Simulation summary

1. Cu3Au [P63/mmc]: MACE-MPA-0 (machine-learned potential) V/N 13.6 Å^3/atom; vs observed: Cu3Au (Pm-3m): volume = 13.08 Å³/atom (diffraction)
2. In5RuLu [P4/mmm]: r2SCAN heat of formation -0.33 eV per atom
3. half-Heusler CoMnTe, -3% uniaxial strain along [111]: PBEsol+DMFT largest lasting magnetic moment of any d shell in the paramagnetic regime 3.675 μ_B, largest equal-time local magnetic moment of any d shell 3.797 μ_B
4. Ga3InP2Sb2 [Pm], -4.5% uniaxial strain along [100]: PBEsol near-Fermi-level density of states (DOS, window half-width ≈ 0.2 eV) 0.082 states/eV per atom, E_strain 19.59 meV atom⁻¹, σ_uniaxial (tensile > 0) -5.466 GPa
5. Al3BP4 [P-4m2], on the lattice of Ga3BP4: vdW-DF3-opt1 calculated minimum direct energy gap 0.890 eV
6. Si2CN4 [Aea2], -1.2% uniaxial strain along [100]: r2SCAN V/N 13.1 Å^3/atom
7. CsPSSe2 [Immm], +1.6% uniaxial strain along [100]: HSE06 lattice parameter a 7.656 angstrom, unit-cell edge length b 9.609 angstrom, c-axis lattice parameter 9.877 angstrom, ρ 3.235 g cm⁻³, mean distance to the closest neighbouring atom 2.482 angstrom, shortest S–neighbor distance in the first coordination shell 2.140 angstrom
8. TaAs [I41md], +4.5% shear strain between [001] and [110]: PBEsol E_strain 9.552 meV atom⁻¹, shear stress component 4.186 GPa
9. SnGe4 [R3m], +1.6% uniaxial strain along [0001]: r2SCAN lattice parameter a 4.137 angstrom, c-axis lattice parameter 51.64 angstrom, ρ 5.327 g cm⁻³, mean distance to the closest neighbouring atom 2.521 angstrom, shortest Sn–neighbor distance in the first coordination shell 2.592 angstrom, maximum first-shell bond length around tin 2.682 angstrom
10. BeZnTe2 [P-4m2], +1.5% uniaxial strain along [001]: PBEsol (remark: without LO-TO splitting) highest phonon wavenumber at q = 0 (without LO–TO splitting) 477 1/cm
11. AlIn2YN4 [I-4]: r2SCAN calculated minimum direct energy gap 1.966 eV
12. SnRb2F2Cl4 [C2/m]: HSE06 ρ 3.038 g cm⁻³, mean distance to the closest neighbouring atom 2.376 angstrom, lattice parameter a 12.30 angstrom, unit-cell edge length b 7.227 angstrom, c-axis lattice parameter 7.219 angstrom, cell angle beta (conventional cell) 126.9 °
13. TaTi2Si3 [Pmmm]: PBEsol+DMFT largest lasting magnetic moment of any d shell in the paramagnetic regime 0.116 μ_B, largest equal-time local magnetic moment of any d shell 1.608 μ_B, quasiparticle mass renormalisation 1.100
14. IrGeTe4 [P-1]: r2SCAN V/N 26.6 Å^3/atom
15. NbSc2LiO6 [R3], +3% biaxial strain in the (0001) plane: vdW-DF2 calculated minimum direct energy gap 3.798 eV
16. Sn2PdLaSi [I4mm]: rev-vdW-DF2 near-Fermi-level density of states (DOS, window half-width ≈ 0.2 eV) 0.295 states/eV per atom